Simulation summary

When Pd₃Al in P6₃/mmc is calculated with EAM (force field), the polycrystalline shear modulus in the Voigt-Reuss-Hill approximation is 39.82 GPa, the E_Hill is 109.5 GPa, the C11 is 218.8 GPa, the C12 is 129.7 GPa, the C13 is 99.49 GPa and the C33 is 222.2 GPa. When Ca₃Tl₃SeS₂Cl₃ in Cm (uniaxial strain ∥ [100]: -1%) is calculated with rVV10, the E_strained − E_unstrained is 0.364 meV per atom and the σ (uniaxial, tension positive) is -0.406 GPa. We ran optB86b-vdW on Pd₂AuZn₃ in P4/mmm and found that its formation energy from the elements is -0.43 eV/atom. We ran RS-DDH on titanite-type CaGe₂O₅ in C2/c (uniaxial strain ∥ [010]: -1%) and found that its calculated band gap is 5.72 eV. When Nb₂Ga₅Pd in C222 is calculated with PBEsol, the bulk modulus is 148 GPa. When 1T-TiSe₂ ([11̄00]–[0001] shear strain: +1.5%) is calculated with LDA, the calculated band gap is 0.00 eV. Experimentally, unstrained TiSe2 (1T, normal (undistorted) phase, P-3m1) has a band gap of 0.08 eV (single crystal, ARPES). When HfTi₅N₆ in P6̄m2 is calculated with HISS, the density of states within about 0.4 eV of the Fermi energy is 0.235 states/eV per atom. When KLiMg₃O₄ in Cm is calculated with HISS, the frequency of the lowest Γ-point optical mode (negative values denote imaginary frequencies) is 112.4 cm-1. We ran PBEsol on Ta₂VCN₂ in Cm and found that its transverse wave speed cT in a polycrystalline solid is 4.157 km/s and its Debye characteristic temperature from elastic data is 633.9 K. When Al₄InP₃Se₃ in Pmm2 (with the lattice vectors of Al₄GaP₃Se₃) is calculated with RS-DDH, the calculated Eg^dir is 2.161 eV. We ran PBEsol on LiPd₂H in Fd3̄m (remark: without LO-TO splitting) and found that its top zone-centre optical mode is 1463 cm-1. When LaZnAs in P6₃/mmc is calculated with PBEsol, the frequency of the lowest Γ-point optical mode (negative values denote imaginary frequencies) is 30.57 cm-1. When Ge₂Sb₂Se₅ in R3m is calculated with r2SCAN+rVV10 (remark: without LO-TO splitting), the top zone-centre optical mode is 223 cm-1. When Ni3Zn3Ga in R-3m is calculated with HISS, the frequency of the lowest Γ-point optical mode (negative values denote imaginary frequencies) is 89.91 cm-1. When HgMg₃Te₄ in Amm2 (uniaxial strain ∥ [001]: +2%) is calculated with r2SCAN, the frequency of the lowest Γ-point optical mode (negative values denote imaginary frequencies) is 23.55 cm-1. We ran LDA on MgTiF6 in Fm-3m and found that its calculated Eg^dir is 4.558 eV.